Calculations on a (110)-oriented IrCu surface (space group P4/mmm, #123) (film 15.0 angstroms in thickness) with DFT-PBEsol yield a work function of 5.29 eV. With DFT-PBE, we obtain for a (010)-oriented ZrTa2C3 surface (space group Immm, #71) (film 6.8 angstroms in thickness) a work function of 3.34 eV. Calculations on the (100) surface of rutile CrO2 (space group P42/mnm) (6.6 Å film) with DFT-PBEsol yield a work function of 6.01 eV. Calculations on the (111) surface of Ag (space group Fm-3m) (12.0 Å film) with DFT (LDA) yield a work function of 4.85 eV. Experimentally, it has a work function of 4.46 eV ((111) face). With DFT-r2SCAN, we obtain for the (11-20) surface of HfTa (space group R-3m) (7.6 Å film) a work function of 3.39 eV. With DFT-PBEsol, we obtain for a (110)-oriented IrCuAl2 surface (space group P4/mmm, #123) (film 10.5 angstroms in thickness) a work function of 4.88 eV. With DFT-PBEsol, we obtain for a (001)-oriented TaSi2 surface (space group I4/mmm, #139) (film 16.3 angstroms in thickness) a work function of 4.19 eV. As measured, TaSi2 (P6222) has a work function of 4.71 eV (298 K). With DFT-r2SCAN, we obtain for the (10-10) surface of HfZr2CN2 (space group P-3m1) (11.2 Å film) a work function of 3.56 eV.